Computed values

According to DFT-PBE, orthorhombic tantalum niobium iron silicide (TaNb₂Fe₃Si₃) (space group Ima2) has a magnetization M of 0.00 μ_B/atom.
At the DFT-r2SCAN level, NaTiSSe (space group Pmm2) shows a magnetization M of 0.25 μ_B/atom.
According to DFT (LDA), monoclinic Ru-Ir-Co compound RuIrCo₂ (space group C2/m) (-0.8% uniaxial strain along [010]) has a magnetization M of 0.61 μ_B/atom.
At the optB88-vdW level, tetragonal Fe-Co-Pt-Ni compound Fe₃CoPtNi (space group P4mm) shows a magnetization M of 1.83 μ_B/atom.
According to DFT-PBE, Ni3Fe (space group Pmmn) (+4.5% shear strain between [100] and [001]) has a magnetization M of 1.13 μ_B/atom. When unstrained Ni3Fe (Pm-3m) is measured, the saturation moment per atom is 1.183 μB (magnetic induction).
At the PBE+U level, Mn3SnSeO8 (space group Fdd2) shows a magnetization M of 0.00 μ_B/atom.
At the LAK level, tetragonal bismuth vanadium oxide (BiVO₄) (space group P4̄m2) (on the lattice of BiNbO4) shows a magnetization M of 0.00 μ_B/atom.
At the optB88-vdW level, monoclinic iron manganese telluride (FeMn₃Te₄) (space group C2/m) shows a magnetization M of 0.13 μ_B/atom.